Calculations on TbCuAs2 in P4/nmm with GGA-PBE yield a volume of 19.0 Å³ per atom. Experimentally, it has a volume of 18.83 Å³/atom (293 K, diffraction).